DFT results

compound, space group, case, method, remark, result, experiment
Y2O3, R-3c, "(0001) surface, 14.9 Å film", HSE06@PBE, -, electron affinity 0.96 eV, Y2O3 (Ia-3): electron affinity 1.84 eV
Cd2ZnTe3(11-20) slab, No. 156, film 4.6 angstroms in thickness, rev-vdW-DF2, -, ionization energy 5.58 eV, -
PtPdSi, No. 12, -, PBEsol, -, volume 15.2 Å³ per atom, -
wurtzite CdSe, P63mc, "neutral O interstitial, 36-atom cell", LDA, -, calculated widest gap near the Fermi level 0.308 eV; calculated gap between filled and empty levels 0.308 eV, undoped CdSe (P63mc): band gap 1.74 eV (300 K)
HfSi, -, "film with its surfaces parallel to the (001) planes, thickness ≈ 8 Å", PBE, -, work function 4.02 eV, -
NiClI, R3m, "sheet, 1 layer", revPBE, doubtful: it includes the strain energy of another functional's geometry, formation energy -0.29 eV per atom, -
ZrTaSi2, No. 166, "Mo at the Zr position, sublattice concentration 1/7", PBE, -, density of states within about 0.4 eV of the Fermi level 0.457 states/eV per atom, -
HfTi2GeO8, No. 35, "neutral vacancy on the Ti sublattice (site 2 of 2), cell size N_atoms = 24", revPBE, "doubtful: the moment doesn't fit the electron count, so bands are partly filled on this k-mesh", net spin moment of the cell 3.651 μB; largest spin moment on one atom 0.492 μB, -
InGa2B2P5(100) slab, No. 119, film 3.6 angstroms in thickness, PBEsol, -, surface energy 0.66 J/m², -
LiTaO3, No. 99, -, PBE0@PBE, -, calculated band gap 4.74 eV, LiTaO3 (R3c): band gap 4.71 eV (UV absorption edge)
Mg2HgSeTe2, No. 119, "Bi at the Hg position, sublattice concentration 1/5", PBEsol, doubtful, substitution energy 1.46 eV, -
ZrSn3S8, C2/m, "neutral S vacancy (site 1 of 4), 24-atom cell", PBE+D3(BJ), -, calculated gap between filled and empty levels 0.000 eV, -